DFT results

Formula	Space group	Case	Theory	Remark	Result	expt.
Ti3Mn3Sn2	P-6m2, No. 187	+1% uniaxial strain parallel to [0001]	PBE	doubtful	total magnetic moment per atom 0.69 μ_B/atom	-
SrMnO3	Pm-3m	on the lattice of SrVO3	LDA	-	maximum spin magnetic moment on a single atom 2.464 Bohr magnetons	unstrained SrMnO3 (cubic perovskite, Pm-3m): ordered moment = 2.6 μB (for Mn)
Fe4RhCo3	P4/mmm, No. 123	-	LDA	-	total magnetic moment per atom 2.13 μ_B/atom	-
HfSnSi2O8	I-4m2, No. 119	under biaxial strain of +3% in the (110) plane	PBE	doubtful	strain energy 17.89 meV per atom	-
MnCdTe2	R3m, No. 160	collinear AFM, moments changing sign from one (0001) plane to the next	PBE	-	calculated bandgap energy 0.61 eV	MnCdTe2 (alloy, F-43m): band gap = 2.2 eV (293 K, optical absorption edge)
hcp tin	-	-	r²SCAN	-	electronic DOS in a window of about ±0.2 eV centered on the Fermi energy 0.491 states/eV per atom; mean magnitude of the group velocity on the Fermi surface 12.99 10⁵ m/s; ΔE vs. the cubic diamond phase 243.4 meV per atom	-
Al2B4N5P	Cm, No. 8	-	rev-vdW-DF2	-	calculated bandgap energy 0.00 eV	-
SrAl2ZrO6	R32, No. 155	-	LDA	doubtful	reciprocal of the direction-averaged inverse hole effective mass 1.108 mₑ	-
HfSnS2Te2	P3m1, No. 156	under biaxial strain of -1% in the (0001) plane	PBE+D3(BJ)	-	lattice strain Δd/d0 of the (0001) planes 0.736 %	-
ordered GaTe0.5Se0.5	P-6m2, No. 187	-	r2SCAN+D3(BJ)	-	average volume per atom 27.5 Å³ per atom	-
Be4TeO7	F-43m	-	WC	-	calculated bandgap energy 1.38 eV	-
MgSnN2	R3m	on the lattice of MgGeN2	BLYP	-	minimum optical phonon frequency ω_min at the Γ point (imaginary modes negative) 87.67 cm-1	-
MgCdZn4O6	P2/m	-1.6% biaxial strain in the (001) plane	r²SCAN	-	electron band mass 0.22 mₑ	-
VMoGe2Si2	F222, No. 22	-	r²SCAN	-	heat of formation -0.19 eV per atom	-
Na2Sn2O5	P4/mmm, No. 123	-	SevenNet-l3i5 (machine-learned potential)	doubtful: the cell is unstable against strain in DFT	C11 139.8 GPa; C12 175.6 GPa; C13 41.57 GPa; C33 111.1 GPa; C44 22.90 GPa	-
4H-Ge	P63/mmc	+3% biaxial strain in the (0001) plane	CHGNet 0.3.0 (machine-learned potential)	-	average volume per atom 24.1 Å³ per atom	unstrained Ge (Fd-3m): volume = 22.63 Å³/atom (diffraction)
LiBiS2	P4/mmm, No. 123	-	PET-OMat-S (machine-learned potential)	-	average volume per atom 21.8 Å³ per atom	-
zinc-blende GaAs	F-43m	-1.6% biaxial strain in the (001) plane	PBE	-	mass density 5.157 g/cm3; mean nearest-neighbour distance 2.473 angstrom; minimum distance from Ga to its nearest neighbors 2.473 angstrom; maximum first-shell bond length around gallium 2.473 angstrom; lattice strain Δd/d0 of the (001) planes 1.330 %	unstrained GaAs (sphalerite, F-43m): density = 5318 kg/m³, or 5.318 g/cm³
Cr3GaO	Pm-3m, No. 221	at the lattice parameters of Cr3GaN	PBE	-	electronic DOS in a window of about ±0.2 eV centered on the Fermi energy 0.988 states/eV per atom; spin polarization P close to the Fermi level 20.36 %; maximum spin magnetic moment on a single atom 0.090 Bohr magnetons	-
HfTi3C3N	R3m, No. 160	-	PBEsol	-	electronic DOS in a window of about ±0.2 eV centered on the Fermi energy 0.178 states/eV per atom	-
delafossite ScAgO2	-	-	PBEsol	-	reciprocal of the direction-averaged inverse hole effective mass 0.627 mₑ	-
TiPdAlAs	Pmn2_1, No. 31	-	r²SCAN	-	electronic DOS in a window of about ±0.2 eV centered on the Fermi energy 0.541 states/eV per atom	-
ordered Ge0.5Si0.5O2	P2_1, No. 4	-	HSE06@PBE	-	calculated bandgap energy 6.37 eV	-
Nb3WO8	C2/m	+1.5% uniaxial strain along [010], other dimensions held	PBEsol	-	mean nearest-neighbour distance 2.008 angstrom; minimum distance from O to its nearest neighbors 1.975 angstrom; maximum first-shell bond length around oxygen 2.084 angstrom	-
ordered ZrBr1.5Cl2.5	P1, No. 1	under biaxial strain of +2% in the (001) plane	LDA	-	average volume per atom 27.6 Å³ per atom	-
CdFeSe2	Cm	-	SevenNet-0 (machine-learned potential)	doubtful	average volume per atom 26.2 Å³ per atom	-
WGeTi	C2/m	-	PBE	-	electronic DOS in a window of about ±0.2 eV centered on the Fermi energy 0.405 states/eV per atom	-
InGaAl4N6	Cm	+1.6% biaxial strain in the (100) plane	PBEsol	-	cell parameter a 11.60 angstrom; unit cell dimension b 3.236 angstrom; cell length c 7.684 angstrom; mass density 4.499 g/cm3; mean nearest-neighbour distance 1.923 angstrom; minimum distance from In to its nearest neighbors 2.105 angstrom	-
MnCd3SeTe3	Amm2, No. 38	external pressure of 4 GPa	MACE-MPA-0 (machine-learned potential)	-	average volume per atom 31.1 Å³ per atom	-
hexagonal GST	P-3m1, No. 164	+2.4% shear, axes [0001] and [1-100]	rev-vdW-DF2	-	strain energy 1.884 meV per atom; shear stress τ 0.856 GPa	-
Sn3Ge4Te7	C2/m, No. 12	-	r²SCAN	-	cell parameter a 18.93 angstrom; unit cell dimension b 4.337 angstrom; cell length c 10.67 angstrom; mass density 6.301 g/cm3; mean nearest-neighbour distance 3.012 angstrom; β (conventional cell) 112.1 deg	-
CoNi	Imma, No. 74	-	MACE-MPA-0 (machine-learned potential)	-	energy relative to the R-3m ordering -1.870 meV per atom	-